* ordered Mg0.5Zn0.5GeAs2 (#82): HSE12s calculated energy band gap 1.25 eV
* H2HgF4 (#12), P = 6 GPa: optB88-vdW (remark: without LO-TO splitting) highest-frequency Γ mode without LO–TO splitting 1756 1/cm
* Li3BrICl (#9), (100) in-plane biaxial strain of +1.5%, no out-of-plane cell relaxation: r²SCAN calculated energy band gap 4.99 eV
* NaAgPo (P4/nmm): HSE formation energy -0.55 eV atom⁻¹
* Zn2RhCu (#99): optB88-vdW density of states within about 0.2 eV of the Fermi energy 0.435 states/eV per atom, Fermi-surface average of v_F 5.230 10⁵ m/s
* PbB2SO2F2 (#8): r2SCAN+rVV10 maximum zone-centre vibrational frequency of the computational cell 1053 1/cm
* ordered Cd0.25Hg0.25Zn0.5S (#121), constrained to the MgHgZn2S4 lattice: GGA-PBEsol (remark: without LO-TO splitting) highest-frequency Γ mode without LO–TO splitting 323 1/cm
* MnSe2 (P63/mmc): BEEF-vdW (remark: not the ground state) minimum optical phonon frequency ω_min at the Γ point (imaginary modes negative) 22.65 1/cm
* V4CrFe (#123), (001) in-plane biaxial strain of +2%, no out-of-plane cell relaxation: HSE calculated energy band gap 0.00 eV
* zinc-blende AlSb: GGA-PBEsol average volume per atom 29.2 A^3/atom [expt.: volume 28.86 Å³/atom (diffraction)]
* W2IrPt (#65): r²SCAN (remark: doubtful) Fermi-surface average of v_F 5.117 10⁵ m/s
* Fe3Sn2Pb (P-6m2): MACE-MPA-0 (machine-learned potential) formation energy 0.14 eV atom⁻¹